According to HSE06, Fe₂Co₃Ge (P3̄m1, no. 164) has a volume of 11.8 Å³/atom. At the HSE06 level, In₅AlP₄As₂ (P3m1, no. 156) shows a formation energy of -0.38 eV/atom. According to HISS, Os₄Al₃Si (P4/mmm, no. 123) has a lowest optical phonon at the zone centre (negative if imaginary) of 72.93 cm⁻¹. At the r2SCAN level, zinc-blende GaN (F-43m) (+1.2% biaxial strain in the (110) plane) shows a static dielectric constant of 10.2. In the lab, unstrained GaN (zincblende, F-43m) shows a static permittivity of 9.4 (300 K). At the N12 level, β-RbSiH₃ shows a mean electronic relative permittivity of 3.378 and a long-wavelength refractive index (mean over directions) of 1.838. According to r2SCAN, zeta′-Au₅Sn (P = 5 GPa) has a lattice constant a of 5.070 Å, a lattice constant c of 14.36 Å, a density of 17.20 g/cm³, a mean distance to the nearest neighbour of 2.902 Å, a shortest distance from Au to its first shell of neighbours of 2.893 Å and a longest distance from Au to its first shell of neighbours of 2.951 Å. Experiment gives Au5Sn (ζ', R32) at ambient pressure a density of 16.3 g/cm³. Experiment gives Au5Sn (R32) at ambient pressure a = 5.092, c = 14.333 Å (diffraction). At the PBEsol level, Ba₄SnSiO₈ (Pm, no. 6) shows a highest zone-centre vibration of the computed cell of 857.3 cm⁻¹. According to r2SCAN, In₅P₄Sb (Imm2, no. 44) (biaxially strained by -3.6% in the (100) plane, cell otherwise fixed) has a lowest optical phonon at the zone centre (negative if imaginary) of 36.60 cm⁻¹. At the HSE06 level, Au₂CuAgIn₈ (I4/mmm, no. 139) shows a formation energy of -0.16 eV/atom. According to mTASK, Ag2AlBSe4 (I-4) has an electron effective mass of 0.19 m_e. At the r2SCAN+rVV10 level, In4AlPAs4 (Imm2) shows a hole mass (harmonic mean over directions) of 0.118 m_e. According to LDA, Rb₂NaP (P6₃/mmc, no. 194) has an electron effective mass of 0.13 m_e.